Simulation summary

Crystal & Symmetry & System & expt. & Method & Volume per atom [Å³ per atom] \\
\hline
xenotime-type LuPO4 & - & - & volume = 11.40 Å³/atom (diffraction) & GGA-PBEsol & 11.4 \\
tetragonal Ba2MgS2BrCl & I4mm & - & - & MS1 & 29.1 \\
tetragonal GaSb & P42/mnm & - & - & GGA-PBEsol & 30.2 \\
rhombohedral MgCd3SSe3 & R3m & biaxial ε∥ = +1%, (0001) plane & - & PET-OMat-S (machine-learned potential) & 28.5 \\
cuprite Cu2O & - & biaxial ε∥ = +2%, (110) plane & unstrained Cu2O (Pn-3m): volume = 12.97 Å³/atom (diffraction) & r²SCAN & 12.8 \\
NbW & Cmm2 & - & - & r²SCAN+SOC & 16.8 \\
Ba3SrNb2O9 & P-3m1 & - & Ba3SrNb2O9 (P63/mmc): volume = 16.33 Å³/atom (diffraction) & SevenNet-0+D3(BJ) (machine-learned potential) & 16.0 \\
rhombohedral Rb2HfCl6 & R-3 & - & - & HSE & 30.5 \\
TiGeSi & P4/mmm & - & - & GGA-PBEsol & 14.8 \\
KAuSe2 & P4/mbm & -3% biaxial strain in the (100) plane & unstrained KAuSe2 (P4/mbm): volume = 27.16 Å³/atom (diffraction) & r²SCAN & 27.0 \\
zinc-blende InP & F-43m & +2.4% uniaxial strain parallel to [110] & unstrained InP (F-43m): volume = 25.03 Å³/atom (diffraction) & OFR2 & 25.7 \\
YHfB4 & P6/mmm & - & - & HSE & 10.8 \\
rhombohedral Cs2K2CdP2 & R-3m & - & - & optB88-vdW & 39.9 \\
ZrAl2 & P6/mmm & - & - & SevenNet-0 (machine-learned potential) & 18.2 \\
La2RhPtGa6 & Amm2 & - & - & r²SCAN & 19.9 \\
monoclinic LuNbS3O & C2 & - & - & r²SCAN & 20.0 \\
Hg2Zn2SSe3 & R3m & - & - & MACE-MPA-0 (machine-learned potential) & 26.2 \\
tetragonal In2AlP2As & I-4m2 & - & - & PET-OMAD-S (machine-learned potential) & 24.5 \\
FeSi-type RuGe & - & +0.5% uniaxial strain parallel to [110] & - & GGA-PBEsol & 14.1 \\
trigonal ZrSn2S3Se3 & P3m1 & - & - & HSE06+D3(BJ) & 22.8 \\
AlTaO4 & I41md & - & AlTaO4 (C2/m): volume = 11.73 Å³/atom (diffraction) & r²SCAN & 10.3 \\
hexagonal AlB2N3 & P63mc & - & - & PET-OMat-S (machine-learned potential) & 7.5 \\
Ga2SbBi & I-42d & - & - & r²SCAN & 30.4 \\
cubic TaMo3 & Fm-3m & - & - & r²SCAN+SOC & 16.1 \\